DFT results

A15 Nb3Si [Pm-3n], neutral Si vacancy, 32-atom cell by GGA-PBE -> average outward breathing displacement of the defect's nearest neighbours 0.041 Å, largest displacement of a host atom 0.044 Å
Hf2ZrS6 [C2/m, No. 12] by RPBE -> hole effective mass mh* harmonically averaged over directions 0.657 m_0
WTiO4(100) slab [Pmma, No. 51], 3.9 Å film by SevenNet-l3i5 (machine-learned potential) -> surface energy 0.55 J/m²
Ca3PbF8 [Pm-3m, No. 221], O replacing F (OF), 1 in 16 by MS2 -> net spin magnetic moment per cell 1 μB, maximum atom-resolved spin moment 0.478 μB
HfZrP2Cl2 [Pm], sheet, 2 layers by PBE+D3(BJ) -> cleaving energy 0.40 J/m²
ScInAl2N4 [Pm] by LDA (remark: doubtful: it includes the strain energy of another functional's geometry) -> formation energy per atom -1.37 eV atom⁻¹
Al2In2BP5 [Cm] by vdW-DF-C09 -> cell volume per atom 20.5 A^3/atom
Ta4Nb2CN2 [P1] by GGA-PBEsol -> average bond length from C to its 6 closest atoms 2.160 Å
Ge2STe [Cm, No. 8], Al replacing Ge (AlGe) (site 1 of 2), 1 in 18 by GGA-PBE (remark: doubtful: it includes the strain energy of another functional's geometry) -> substitution energy E_sub -0.47 eV
SnSSe, sheet by GGA-PBEsol -> cell parameter a 3.720 Å, nearest-neighbor distance averaged over all atoms 2.623 Å, thickness between the outermost atoms 3.061 Å, average bond length from Se to its 3 closest atoms 2.682 Å
MnBiSbTe4 [R3m, No. 160], atomically thin sheet, 2 layers by HSE03 -> conduction band minimum below the vacuum level 3.90 eV
Y3Sc2InP6 [P3m1, No. 156] by r²SCAN -> cell parameter a 3.922 Å, unit-cell edge length c 19.11 Å
rock-salt SnTe [Fm-3m, No. 225] by GGA-PBEsol -> shear modulus (VRH average) 31.80 GPa, VRH Young's modulus 77.80 GPa, second-order elastic constant C11 139.0 GPa, second-order elastic constant C12 0.75 GPa, second-order elastic constant C44 17.77 GPa; vs measured: shear modulus 20.8 GPa (isotropic average of measured elastic constants), Young's modulus 51.2 GPa (ultrasonic pulse echo), C11 112.5 GPa (298 K), C12 2.1 GPa (298 K), C44 11.33 GPa (rock salt, 300 K)
BaSrTiSnO6(100) slab [I-4, No. 82], 11.3 Å film by GGA-PBEsol -> nearest-neighbor distance averaged over all atoms 2.060 Å, film thickness t from the outermost nuclear positions 10.83 Å, shortest interatomic contact 1.753 Å
GeAlAsSe [P4/mmm, No. 123] by rVV10 (remark: doubtful: it includes the strain energy of another functional's geometry) -> formation energy per atom -0.18 eV atom⁻¹
BaSrZnAs2 [P3m1] by GGA-PBEsol -> lowest ω_opt(Γ) (< 0 if imaginary) 58.71 1/cm
CuAu-type NaBi(110) slab, 9.6 Å film by GGA-PBEsol -> density of states N(E) averaged over approximately EF ± 0.2 eV 0.367 states/eV per atom
MgScGaO4 [R3m] by LDA -> cell volume per atom 10.9 A^3/atom
AlF3 [R-3m, No. 166] by PET-MAD-S 1.6 (machine-learned potential) -> shear modulus (VRH average) 76.85 GPa, VRH Young's modulus 192.4 GPa, second-order elastic constant C11 313.9 GPa, second-order elastic constant C12 36.88 GPa, second-order elastic constant C44 50.67 GPa, ν_VRH 0.252
WGeSi [Amm2] by GGA-PBE -> density of states N(E) averaged over approximately EF ± 0.4 eV 0.204 states/eV per atom
BAs [Fmm2, No. 42] by HSE -> calculated band gap 0.46 eV; vs measured: BAs (cubic (zinc blende), F-43m): band gap 1.82 eV (single crystal, 300 K, UV-visible absorption)
Sn2CGe [P-4m2, No. 115], P replacing Ge (PGe), 1 in 8 by PET-OMat-S (machine-learned potential) -> substitution energy E_sub -0.42 eV
HfGe5N4O6 [Cm, No. 8] by r2SCAN+rVV10 -> formation energy per atom -1.24 eV atom⁻¹
B2 RuAl [Pm-3m], (110) surface, 10.6 Å film by revPBE (remark: doubtful: it includes the strain energy of another functional's geometry) -> surface energy 2.16 J/m²